## monoclinic AlScGe₂O₇ (C2)
PBEsol results
volume: 11.3 A^3/atom

## cubic Rb₃CoH₆ (Fm3̄m)
N12 results
remark: without LO-TO splitting
highest-frequency Γ mode without LO–TO splitting: 1770 cm-1

## trigonal Ni₈AuInSn₂ (P3m1)
r²SCAN results
remark: doubtful: it includes the strain energy of another functional's geometry
heat of formation: -0.01 eV/atom

## tetragonal PbHg₂ZnTe₄ (I4̄)
r²SCAN results
calculated E_g: 0.68 eV

## Ta4SnC2As (P-6m2)
HSE06 results
volume: 14.8 A^3/atom

## CaGe2O5 (P-1)
PBEsol results
volume: 11.4 A^3/atom
experiment: volume 11.35 Å³/atom (diffraction)

## RbAuSe (Cmcm)
PBEsol results
low-frequency dielectric constant: 8.8

## tetragonal Ti₅Fe₄Ni (P4/mmm)
HSE06 results
heat of formation: -0.05 eV/atom

## cubic CrPd₁₂ (Im3̄)
HSE06 results
remark: not the ground state
calculated E_g: 0.00 eV

## trigonal SrIrAlO₆ (P3̄1c)
LDA results
remark: doubtful: it includes the strain energy of another functional's geometry
heat of formation: -2.20 eV/atom

## NbRu2Ni (P4/mmm), -3.6% biaxial strain in the (100) plane, other dimensions held
OFR2 results
density of electronic states g(E) within roughly 0.2 eV on either side of the Fermi level: 0.764 states/eV per atom
mean Fermi velocity ⟨v_F⟩: 4.570 10⁵ m/s

## ScAgSi (P-62m)
r²SCAN results
density ρ: 5.667 g/cm3
mean nearest-neighbour distance: 2.666 Å
a: 6.761 Å
cell parameter along the c axis: 4.016 Å
average distance from the Sc site to its 15 nearest neighbors: 3.134 Å

## Cd2Hg2Zn4SeS7 (Pm), +3% shear strain between [010] and [001]
PBEsol results
m_e*: 0.09 m₀

## rhombohedral V₂CrGaO₆ (R3)
PET-OMat-S (machine-learned potential) results
lowest zone-center optical phonon frequency (negative if imaginary): 173.3 cm-1

## LaIr2Sn2 (I4/mmm)
optB86b-vdW results
density of electronic states g(E) within roughly 0.2 eV on either side of the Fermi level: 0.449 states/eV per atom

## LaTa2Fe3 (P4/mmm), no spin
BEEF-vdW results
density of electronic states g(E) within roughly 0.4 eV on either side of the Fermi level: 0.852 states/eV per atom

## triclinic C₁₂H₄N₂O₂ (P1̄)
HSE06+D3 results
calculated minimum direct band gap: 1.176 eV

## trigonal Mo₂CrRuN₄ (P3̄m1), ordered P3̄m1 structure with 9% unlike-atom pairs
r²SCAN+rVV10 results
density of electronic states g(E) within roughly 0.4 eV on either side of the Fermi level: 0.669 states/eV per atom
energy measured from that of the P3̄m1 ordering with an unlike-pair fraction of 18%: 100.8 meV atom⁻¹

## monoclinic silane (SiH₄) (C2/c), at p = 6 GPa
r²SCAN0 results
calculated E_g: 6.33 eV

## monoclinic ordered CsK₀.₅Rb₀.₅Se₃ (Cm)
SCAN results
calculated minimum direct band gap: 1.202 eV

## monoclinic NiFe₈Pt₃ (P2/m)
PET-OMat-S (machine-learned potential) results
Voigt–Reuss–Hill shear modulus: 60.70 GPa
E_Hill: 158.7 GPa
Poisson's ratio (Hill): 0.307
isotropic aggregate V_P: 4.316 km s⁻¹
polycrystalline transverse sound velocity: 2.276 km s⁻¹
Debye temperature from elastic wave velocities: 323.2 K

## monoclinic Na₂MgZrSeS₃ (C2/m), ordered C2/m structure with 50% unlike-atom pairs
PET-OMAD-S (machine-learned potential) results
polycrystalline transverse sound velocity: 2.955 km s⁻¹
Debye temperature from elastic wave velocities: 356.6 K

## triclinic C₁₂H₁₀Br₂ZnN₂O₄ (P1̄)
rVV10 results
bulk modulus K: 18 GPa

## trigonal ZrVSnSe₆ (P3m1)
rev-vdW-DF2 results
volume: 23.8 A^3/atom